Computed values

B7N5P2 (#119), under 5 GPa pressure by DFT-HSE06 => computed VBM–CBM gap 1.5 eV
gamma-CuBr (#216), under 1.5 GPa pressure by DFT-r2SCAN => computed VBM–CBM gap 1.0 eV [expt.: CuBr (F-43m) at ambient pressure: band gap = 3.08 eV]
HfTi2NbN4 (#25) by DFT-r2SCAN => computed VBM–CBM gap 0.0 eV
B2 CoTi (Pm-3m) by DFT (LDA) => computed VBM–CBM gap 0.0 eV [expt.: band gap = 0 eV (a metal, no gap)]
NiAu2CuSn2 (#71), under 16 GPa pressure by DFT (LDA) => computed VBM–CBM gap 0.0 eV
ordered Ba0.5Ca0.5N6 (#6) by DFT-PBEsol => computed VBM–CBM gap 3.7 eV
VRuIrGa (#216) by DFT-PBEsol => computed VBM–CBM gap 0.0 eV
SrNiBr6 (#166), fixed RaNiBr6 cell by PBEsol+DMFT => computed VBM–CBM gap 0.0 eV
MgBi2Te4 (#166), [0001]–[1-100] shear strain: +2.4% by DFT (LDA) => computed VBM–CBM gap 0.4 eV
CaPb2Br2Cl4 (#8) by LDA (VWN) => computed VBM–CBM gap 3.3 eV
K2SrI4 (#12) by DFT-HSE06 => computed VBM–CBM gap 4.7 eV
Y2ZnAl (#225) by DFT-r2SCAN => computed VBM–CBM gap 0.0 eV
AgAuN4Te2 (P-1), +1.5% uniaxial strain along [010], other dimensions held by HSE06+D3 (remark: doubtful: a control may not isolate what it is meant to, or may not be quite as described) => computed VBM–CBM gap 0.7 eV
MgHgZn2S4 (R3m), +2.4% biaxial strain in the (0001) plane, other dimensions held by DFT (LDA) => computed VBM–CBM gap 0.7 eV
GaPO4 (#63), fixed GaVO4 cell by LC-ωPBE => computed VBM–CBM gap 10.1 eV [expt.: unstrained GaPO4 (P3121): band gap = 7.1 eV]
Sc3Sb2Se (Immm), -3.6% uniaxial strain along [100], other dimensions held by WC => computed VBM–CBM gap 0.0 eV